Simulation summary

MoCoBa2O6 (space group P4/mmm) by GGA-PBE → density of states within about 0.2 eV of the Fermi level 0.372 states/eV per atom, spin polarisation near the Fermi level -58.88 %, largest spin moment on one atom 2.324 μB; vs measured: MoCoBa2O6 (Fm-3m): ordered moment 2 μB (for Co, 4 K, neutron diffraction)
CoSe (space group P6_3/mmc), at 4 GPa by PW91 → density of states within about 0.2 eV of the Fermi level 0.864 states/eV per atom, mean Fermi velocity 3.293 10⁵ m/s
Co2Mo (space group Fd-3m), +1.5% uniaxial strain parallel to [001] by BLYP → density of states within about 0.2 eV of the Fermi level 1.661 states/eV per atom, spin polarisation near the Fermi level -20.54 %, largest spin moment on one atom 0.589 μB
NbHf2ZrN4 (space group Cmmm) by LDA (VWN) → density of states within about 0.2 eV of the Fermi level 0.369 states/eV per atom
hexagonal close-packed Pb by WC → density of states within about 0.2 eV of the Fermi level 0.546 states/eV per atom
PtCu (space group P-6m2) by GGA-PBE → density of states within about 0.2 eV of the Fermi level 0.429 states/eV per atom, mean Fermi velocity 7.422 10⁵ m/s
Zn6MoV (space group P4/mmm) by PW91 → density of states within about 0.2 eV of the Fermi level 0.310 states/eV per atom
ordered Sn1.5Si0.5C (space group P3m1), at 0.5 GPa by DFT-LDA → density of states within about 0.2 eV of the Fermi level 0.295 states/eV per atom